Simulation summary

Compound  Space group  System  experimental value  Theory  Remark  Work function Φ [eV]
K2Ge2CS  P3m1  (11-20) surface, 5.2 Å film  -  PBE  -  1.50
cubic cobalt(110) surface  Fm-3m, cubic  slab thickness = 4.9 Å  Co (fcc, Fm-3m): work function = 5 eV  PBE  -  3.38
cubic RhAl3(111) surface  Pm-3m, cubic  slab thickness = 8.9 Å  -  PBE  -  4.42
yttrium(III) selenide  -  neutral Y vacancy (V(Y)) in a sheet, simulation box of 35 atoms  -  vdW-DF-C09  doubtful  6.54
InSb3Te6  -  Cl dopant on a Te site (Cl(Te)) (site 5 of 6) in a sheet, substituted fraction x = 1/12  -  LDA  doubtful  4.85
PtPdSi2  Pmc21  (010) surface, 12.0 Å film  -  RPBE  -  4.44
Hf2Au  -  (001)-oriented film, ca. 12 Å thick  -  r2SCAN  -  4.15
rocksalt zirconium carbide(001) surface  -  slab thickness = 9.3 Å  ZrC (Fm-3m): work function = 3.5 eV  PBE  -  3.92
orthorhombic FeNiB2(010) surface  Pmn2_1, orthorhombic  slab thickness = 5.2 Å  -  r2SCAN  -  4.48
Li  -  (110) film, about 10 Å thick  -  r2SCAN  -  3.33
monoclinic tungsten diphosphide(100) surface  -  slab thickness = 14.9 Å  -  rev-vdW-DF2  -  4.87
pyrite iridium disulfide(001) surface  -  slab thickness = 11.3 Å  -  PBE  -  5.03